Calculated properties

PtMo$_{2}$N$_{3}$ (P$\bar{6}$m2), (11$\bar{2}$2) face / r²SCAN / E$_{surf}$: 2.46 J m⁻²
SrCaSiO$_{4}$ (P2$_{1}$/c) / r2SCAN+rVV10 / ΔH$_{f}$: -3.36 eV atom⁻¹
Hf$_{2}$Zr$_{5}$B$_{4}$N$_{4}$ (R$\bar{3}$m) / r²SCAN / density: 8.38 g cm⁻³ / energy above the convex hull of competing phases: 32 meV atom⁻¹ / E$_{coh}$ per atom: 7.14 eV atom⁻¹ / N(E$_{F}$): 0.24 per eV per atom
Li$_{2}$MgAl$_{4}$Te$_{8}$ (P$\bar{4}$) / r2SCAN+rVV10 / shear elastic modulus: 15 GPa / Young's modulus: 38 GPa
ordered CuGa$_{0.5}$Al$_{0.5}$Te$_{2}$ (I$\bar{4}$) / HSE06 / calculated band gap E$_{g}$: 1.63 eV; vs measured: CuGa0.5Al0.5Te2 (alloy, I-42d): band gap 1.45 eV (nanostructure)
TlNbO$_{4}$ (P2/c) / r²SCAN / density: 7.79 g cm⁻³ / energy above the convex hull of competing phases: -28 meV atom⁻¹ / E$_{coh}$ per atom: 5.35 eV atom⁻¹
KBa$_{2}$HfTaO$_{7}$ (P4/mmm) / r²SCAN / density: 7.10 g cm⁻³ / energy above the convex hull of competing phases: 25 meV atom⁻¹ / E$_{coh}$ per atom: 6.50 eV atom⁻¹
HfZr2N4 (I-42d) / r²SCAN / volume: 11.0 A^3/atom
MgPt$_{2}$Al (P4/mmm), (111) face, sites: 2 / the study of adsorption in the RPA (on RPBE's orbitals and structures) / RPA site energy difference for adsorbed H (atop minus most favorable other site): -0.02 eV / RPA energy of CO bound to a single surface atom minus that at its lowest-energy other site: -0.30 eV
SnV4O12 (C2) / r²SCAN / net spin moment: 0.00 Bohr magnetons per atom
V$_{2}$Mn (P$\bar{3}$m1) / r²SCAN / density: 6.78 g cm⁻³ / energy above the convex hull of competing phases: 70 meV atom⁻¹ / E$_{coh}$ per atom: 4.25 eV atom⁻¹ / N(E$_{F}$): 0.88 per eV per atom
Sc$_{3}$Hf$_{6}$Ti$_{3}$AsTe$_{23}$ (P31m), (0001) face / the study of adsorption in HSE06+D4 (starting from r2SCAN's structures) / adsorption energy E$_{ads}$ of COOH calculated using HSE06 with the D4 dispersion correction: -1.11 eV / adsorption energy E$_{ads}$ of HCOO calculated using HSE06 with the D4 dispersion correction: -0.93 eV / ΔE$_{ad}$(COOH) − ΔE$_{ad}$(HCOO) from D4-corrected HSE06: -0.18 eV